First-principles data

SrTe2 (space group #205), (001)-oriented surface, d_slab = 11.9 Å; HSE06@PBE; calculated direct band gap 2.253 eV
beta-SnF2 (space group P212121); DFT-PBE; calculated direct band gap 3.770 eV
ordered Sn0.5Si0.5O2 (space group #113), (100)-oriented surface, d_slab = 9.1 Å; PBE+D3(BJ); calculated direct band gap 1.822 eV
ZnHgSSe (space group #156), (11-20)-oriented surface, d_slab = 4.0 Å; HSEsol; calculated direct band gap 3.059 eV
ordered GeS0.5Te0.5 (space group #160), (11-20)-oriented surface, d_slab = 10.0 Å; DFT-PBEsol; calculated direct band gap 0.637 eV
B20 ruthenium monosilicide; DFT-HSE06 (remark: doubtful: the step to a band edge, which was taken from another method's bands, may not hold here); calculated direct band gap 0.750 eV; vs experimental value: band gap = 0.31 eV (activated resistivity)
C (space group Fd-3m); HSE06@PBE; calculated direct band gap 6.951 eV; vs experimental value: smallest direct gap = 7.4 eV (diamond, 298 K)
Sn2CGe (space group #160), (11-20)-oriented surface, d_slab = 7.8 Å; DFT-PBE; calculated direct band gap 0.325 eV
ordered In0.5Ga0.5As, (100) thin film, ~12 Å slab cut parallel to {11-20} of the hexagonal parent structure, with Sb occupying the outermost As sites; PBE+D4; calculated direct band gap 0.959 eV
SnGe2O6 (space group C2/c), (001) surface, 8.0 Å film; DFT-HSE06; calculated direct band gap 2.626 eV
In3Ga3Se4Te2 (space group Cm), sheet, 1 layer; HSE06@PBE; calculated direct band gap 2.181 eV
Au2LiKS2 (space group #38); HSE06@PBE (remark: doubtful: the cell's symmetry or starting geometry may have kept it from a lower structure); calculated direct band gap 3.009 eV
copper(I) oxide (Cu2O) (space group #224), (111)-oriented surface, d_slab = 9.7 Å; DFT-PBEsol; calculated direct band gap 0.580 eV; vs experimental value: bulk Cu2O (cuprite, Pn-3m): band gap = 2.0 eV
rock-salt MgS (space group Fm-3m), (001) surface, 10.4 Å film; DFT-r2SCAN; calculated direct band gap 3.955 eV
SnGeSi (space group #156), (11-20)-oriented surface, 4.2 Å thick hydrogen-passivated film; DFT-PBEsol; calculated direct band gap 1.937 eV
ordered Sc0.75Al0.25N (space group #12), (010)-oriented surface, d_slab = 4.6 Å; DFT-r2SCAN; calculated direct band gap 0.664 eV